| Formula | Space group | Theory | E_f [eV per atom] | lab value |
|---|---|---|---|---|
| lithium magnesium vanadium fluoride (LiMgVF7) | P1 | r²SCAN+U | -3.30 | - |
| calcium yttrium sulfide (CaY2S4) | Pnma | HSE06 | -2.33 | - |
| BaPb | P212121 | PBE | -0.56 | BaPb (Cmcm): formation enthalpy -36 kcal/mol, or -0.781 eV/atom (298 K) |
| sodium copper telluride (NaCuTe) | P4/nmm | r²SCAN+rVV10 | -0.57 | - |
| Sr3MnAsF5 | R3m | r²SCAN+U | -3.34 | - |
| tantalum tungsten boride (Ta2WB2) | P4/mbm | PBE | -0.68 | - |
| cesium aluminum fluoride (CsAlF4) | I4_1/amd | HSE06 | -3.46 | - |
| ScCr2Al4 intermetallic | I4/mmm | r²SCAN | -0.29 | - |
| potassium chromium iodide (KCrI3) | Pnma | r²SCAN | -1.01 | - |
| MoNiP2 | P63/mmc | PBE | -0.60 | - |
| FePS | P21/c | r²SCAN+rVV10 | -0.54 | - |
| CsRbO | R-3m | rev-vdW-DF2 | -1.10 | - |
| lithium rhodium boride (LiRh2B2) | Fddd | r²SCAN | -0.36 | - |
| RbHS·H2O | Cmc2_1 | rev-vdW-DF2 | -0.92 | - |
| barium lanthanum arsenide (Ba2La3As4) | R-3m | r²SCAN | -1.57 | - |
| YRh8 intermetallic | I4/mmm | PBE | -0.12 | - |
| KMgNbOF5 | P4mm | r²SCAN | -3.25 | - |
| LiMnFeO3 | C2221 | HSE06 | -1.93 | - |
| Tb2O2S | P-3m1 | r²SCAN+rVV10 | -3.59 | formation enthalpy -1763 kJ/mol, or -3.654 eV/atom (powder, average of compiled experimental values) |
| yttrium niobium rhenium nitride (Y2NbReN6) | R3 | r²SCAN | -1.12 | - |
| rhodium arsenide (RhAs2) | Pa-3 | r²SCAN | -0.41 | - |
| tungsten nickel carbide (WNi3C) | Pm-3m | PBE | 0.50 | - |
| LiRh | P-6m2 | r²SCAN+rVV10 | -0.13 | - |
| potassium lithium titanium sulfide (KLi3TiS4) | P-43m | r²SCANh | -1.57 | - |
| marcasite NaO2 | - | PBE | -0.79 | NaO2 (Fm-3m): formation enthalpy -260.2 kJ/mol, or -0.8989 eV/atom (298 K) |
| thallium gold gallium selenide (Tl2AuGaSe4) | I4/mcm | r²SCAN+rVV10 | -0.46 | - |
| Mn4FeSb5 | Cmcm | PBE | 0.02 | - |
| Heusler GdAu2In | - | r²SCAN | -0.74 | - |
| KIrS2 | P-3m1 | PBE | -0.71 | - |
| strontium manganese chromium oxide (Sr2MnCrO6) | I4/mmm | r²SCAN+U | -2.58 | - |
| strontium scandium tantalum oxide (Sr2ScTaO6) | I4/m | r²SCAN | -3.50 | - |
| MgZnTe2 | I-42d | r²SCAN | -0.80 | - |